We ran GW (G0W0@r²SCAN) on BaLaAlO4 (barium lanthanum aluminum oxide) (P212121) and found that its calculated bandgap is 6.77 eV.
When Ca3Cu2Zn2P4 (calcium copper zinc phosphide) (P-3m1) is calculated with GW (G0W0@HSE06), the calculated bandgap is 1.01 eV.
We ran hybrid DFT (HSE06) on SrRhIrO6 (P312) and found that its calculated bandgap is 1.02 eV.
When BaAg2GeS4 (I-42m) is calculated with GW (G0W0@r²SCAN), the calculated bandgap is 1.98 eV. Measurements on BaAg2GeS4 (I-42m) find a band gap of 2.12 eV (tetragonal).
We ran G0W0@r²SCAN, plus r²SCAN's shift by spin-orbit coupling on K2CuGa3Se6 (potassium copper gallium selenide) (C2/c) (on the r2SCAN+rVV10 structure) and found that its calculated bandgap is 2.68 eV.
We ran GW (G0W0@r²SCAN) on BaAg2SnS4 (barium silver tin sulfide) (I222) and found that its calculated bandgap is 1.74 eV. In the lab, it shows a band gap of 1.77 eV (orthorhombic, single crystal).
When rutile TiO2 (on the r2SCAN structure) is calculated with G0W0@r²SCAN, the calculated bandgap is 3.20 eV. When it is measured, the band gap is 3.02 eV (rutile, indirect).
We ran hybrid DFT (HSE06) on Li6AgBr8 (lithium silver bromide) (Fm-3m) and found that its calculated bandgap is 0.17 eV.
When Rb3BiF7 (Cm) is calculated with hybrid DFT (HSE06), the calculated bandgap is 1.41 eV.
When Cu2MgIn2S5 (copper magnesium indium sulfide) (Cm) is calculated with GW (G0W0@r²SCAN), the calculated bandgap is 1.23 eV.
When K3Ac2CdO6 (potassium actinium cadmium oxide) (C2/m) is calculated with hybrid DFT (HSE06), the calculated bandgap is 0.18 eV.
When HoCoO3 (Pnma) (on the r2SCAN+U structure) is calculated with G0W0@PBE (remark: 4f levels left out), the calculated bandgap is 0.87 eV.
When Sr2RhZrO6 (strontium rhodium zirconium oxide) (Fm-3m) is calculated with hybrid DFT (HSE06), the calculated bandgap is 0.39 eV.
We ran GW (G0W0@HSE06) on Sn2Cd2SbAs3 (C2) and found that its calculated bandgap is 0.22 eV.
When CdAg2GeTe2Se2 (C2) is calculated with GW (G0W0@r²SCAN), the calculated bandgap is 0.71 eV.
We ran an optimally tuned hybrid with spin-orbit coupling on SnNb2O6 (tin niobium oxide) (C2/c) (on the r2SCAN structure) and found that its calculated bandgap is 3.13 eV. As measured, it has a band gap of 2.3 eV.
When a substitutionally disordered alloy of Mg0.75Cu0.25WO4 (P2/c) is calculated with hybrid DFT (HSE06), the calculated bandgap is 3.41 eV.
We ran hybrid DFT (HSE06) on Ce8TaS17 (cerium tantalum sulfide) (C2/m) and found that its calculated bandgap is 0.33 eV.
When Bi4CoFe3O12 (bismuth cobalt iron oxide) (P1) is calculated with r²SCAN+U, the calculated bandgap is 1.57 eV.
When Fe4TeSe3 (Amm2) is calculated with hybrid DFT (HSE06), the calculated bandgap is 1.89 eV.
When Ni2Sc2O7 (nickel scandium oxide) (Fd-3m) is calculated with GW (G0W0@r²SCAN), the calculated bandgap is 1.52 eV.
We ran G0W0@r²SCAN, plus r²SCAN's shift by spin-orbit coupling on Sr4V2O21Se6 (Fdd2) (on the r2SCAN structure) and found that its calculated bandgap is 5.08 eV. In experiments on it, the band gap is 2.66 eV (powder, UV-vis diffuse reflectance).
When Cu3TaTe3Se (R3m) is calculated with GW (G0W0@r²SCAN), the calculated bandgap is 1.89 eV.
We ran hybrid DFT (HSE06) on Ba2RhZrO6 (barium rhodium zirconium oxide) (Fm-3m) and found that its calculated bandgap is 0.54 eV.
When SrScRuO6 (strontium scandium ruthenium oxide) (P312) is calculated with hybrid DFT (HSE06), the calculated bandgap is 1.07 eV.
When Ca2NbO4 (calcium niobium oxide) (Pbam) is calculated with hybrid DFT (HSE06), the calculated bandgap is 1.87 eV.
We ran hybrid DFT (HSE06) on LiBaHgF6 (lithium barium mercury fluoride) (P312) and found that its calculated bandgap is 0.69 eV.
When spinel Fe2ZnO4 is calculated with r²SCANh, the calculated bandgap is 2.27 eV. In experiments on Fe2ZnO4 (Fd-3m), the band gap is 1.92 eV (spinel).
When NdVO4 (I41/amd) (on the r2SCAN structure) is calculated with G0W0@HSE06 (remark: 4f levels left out), the calculated bandgap is 5.29 eV. Experimentally, it has an optical gap of 3.72 eV (zircon, single crystal, 298 K, direct, from Urbach-edge fit, optical absorption).
We ran hybrid DFT (HSE06) on Rb4NaNp3S8 (rubidium sodium neptunium sulfide) (R-3m) and found that its calculated bandgap is 0.92 eV.
We ran GW (G0W0@HSE06) on HgCu2GeSeS3 (Cm) and found that its calculated bandgap is 1.16 eV.
We ran GW (G0W0@r²SCAN) on ThNiSn (F-43m) and found that its calculated bandgap is 0.58 eV.